PBE run on ordered Nb₀.₅Ta₀.₅C (P4/mmm) finished: heat of formation = -0.6 eV per atom
PET-OMat-S (machine-learned potential) run on CGeSn₂ (P3m1) finished: heat of formation = 0.6 eV per atom
r²SCAN run on CoNi (R3̄m) (remark: doubtful: it includes the strain energy of another functional's geometry) finished: heat of formation = 0.0 eV per atom
LDA run on α-quartz GeO₂ finished: heat of formation = -1.9 eV per atom; vs experimental value: formation enthalpy -550 kJ/mol (298 K, thermochemical tables)
rev-vdW-DF2 run on CaFe₄Sc (F4̄3m) (remark: doubtful: it includes the strain energy of another functional's geometry) finished: heat of formation = 0.0 eV per atom
LDA run on Hg₂Mg₂SSeTe₂ (P4mm) (remark: doubtful: it includes the strain energy of another functional's geometry) finished: heat of formation = -0.5 eV per atom
r²SCAN run on AlGaInSb₃ (P3m1) finished: heat of formation = -0.2 eV per atom
PBE run on GeSeSn₂Te₂ (P3m1) finished: heat of formation = -0.3 eV per atom
rev-vdW-DF2 run on Fe3Ni3Se8 (C2/m) (remark: doubtful: it includes the strain energy of another functional's geometry) finished: heat of formation = -0.3 eV per atom
PBE run on CaSrSn2O6 (P4/mmm) finished: heat of formation = -2.1 eV per atom
rev-vdW-DF2 run on GePbCSn (R3m) finished: heat of formation = 0.8 eV per atom
MACE-MPA-0+D3(BJ) (machine-learned potential) run on CdO₆Sc₂Sn (P3̄m1) finished: heat of formation = -2.5 eV per atom